Calculated properties

gahnite (Al2ZnO4), biaxially strained by +1.5% in the (001) plane by rigid-ion Morse (force field) -> V/N 9.4 Å³/atom; vs observed: unstrained Al2ZnO4 (Fd-3m): volume = 9.44 Å³/atom (diffraction)
SnNi3PtSi in No. 156 by SevenNet-l3i5 (machine-learned potential) -> C11 176.5 GPa, C12 273.6 GPa, C13 126.5 GPa, C33 129.2 GPa, C44 -37.34 GPa
InB7P8 in No. 25 by r2SCAN+D3(BJ) -> formation energy per atom 0.25 eV/atom
Ba2TiSnO6 in P4/mmm, +2.4% biaxial strain in the (001) plane by PET-MAD-S 1.6 (machine-learned potential) -> E_strained − E_unstrained 14.91 meV per atom, mean in-plane stress σ∥ (positive = tensile) 7.061 GPa
Cd4SeSTe2 in No. 6 by PET-OMat-S (machine-learned potential) (remark: without LO-TO splitting) -> top zone-centre optical mode 242 cm⁻¹
AlScYN3 in No. 107, P = 6 GPa by PBE -> lattice parameter a 3.232 Å, c-axis length 13.34 Å, volumetric mass density 4.836 g/cc, mean nearest-neighbor separation 2.061 Å, shortest bond length from Y to its first coordination sphere 2.266 Å, longest Y–X distance (X = first-shell neighbor) 2.405 Å
HfVO4 in P21 by CHGNet 0.3.0 (machine-learned potential) (remark: doubtful: it relaxed to a cell whose proportions differ from the given one's by over 8%) -> V/N 11.4 Å³/atom
ordered Cd0.8Mg0.2Se in No. 119 by PET-MAD-S 1.6 (machine-learned potential) (remark: without LO-TO splitting) -> top zone-centre optical mode 300 cm⁻¹